When monoclinic BaCO3 is calculated with DFT (PBEsol) (remark: without LO-TO splitting), the top zone-centre optical mode is 1428 1/cm. Experimentally, BaCO3 (Pnma) has a highest zone-centre phonon of 1520 cm⁻¹ (unpolarised Raman).
When VTiZrN3 (Imm2) is calculated with MACE-MPA-0 (machine-learned potential) (remark: without LO-TO splitting), the top zone-centre optical mode is 530 1/cm.